According to r2SCAN+D3(BJ), thiourea (P21/c) (under 2 GPa pressure) (remark: doubtful) has a hole mass (harmonic mean over directions) of 2.384 m_e.
According to WC, Cd4HgS2Te3 (Cm) (remark: doubtful: the gap is so narrow that the bands may be inverted) has a hole mass (harmonic mean over directions) of 0.081 m_e.
At the DFT-PBEsol level, CuAu-ordered CuGaS2 (P-4m2) shows a hole mass (harmonic mean over directions) of 0.264 m_e, a shear modulus (Hill average) of 35.75 GPa, a Young's modulus (Hill average) of 94.62 GPa, an elastic constant C11 of 147.1 GPa and an elastic constant C12 of 47.02 GPa. Experimentally, CuGaS2 (I-42d) has a hole mass of 0.69 m_e (single crystal, Hall-effect analysis).
According to DFT-PBEsol, SrPb5Te6 (C2/m) ((001) plane strained biaxially by +1.5%) has a hole mass (harmonic mean over directions) of 0.202 m_e, an energy relative to the unstrained cell of 2.532 meV/atom and a mean in-plane stress, positive in tension of 0.796 GPa.
According to DFT (r2SCAN), Li2SrGeS3Se (Cm) (using the Li2BaGeS3Se cell parameters) has a hole mass (harmonic mean over directions) of 0.915 m_e.
At the DFT (r2SCAN) level, carbon dioxide phase III (under 4 GPa pressure) shows a hole mass (harmonic mean over directions) of 2.288 m_e.
According to r2SCAN+D3(BJ), silicon diselenide (Ibam) ([100] axis strained uniaxially by +1.5%) (remark: doubtful: it relaxed to a cell whose proportions differ from the given one's by over 8%) has a hole mass (harmonic mean over directions) of 1.320 m_e, an energy relative to the unstrained cell of 0.091 meV/atom and a uniaxial stress, positive in tension of 0.083 GPa.
At the TASK level, C6H2Cl2O4 (P21/c) (under 6 GPa pressure) shows a hole mass (harmonic mean over directions) of 2.115 m_e.
According to GLLB-SC, Zr2N2O (I4/mmm) (remark: doubtful) has a hole mass (harmonic mean over directions) of 0.879 m_e.
According to HLE16, lanthanum yttrium oxide (Imma) ((100) plane strained biaxially by +1%) has a hole mass (harmonic mean over directions) of 1.560 m_e.
According to DFT (r2SCAN), hafnium germanate (I-4m2) has a hole mass (harmonic mean over directions) of 3.414 m_e.
According to DFT-PBEsol, NaAlW2O8 (P-3m1) (remark: doubtful) has a hole mass (harmonic mean over directions) of 2.323 m_e.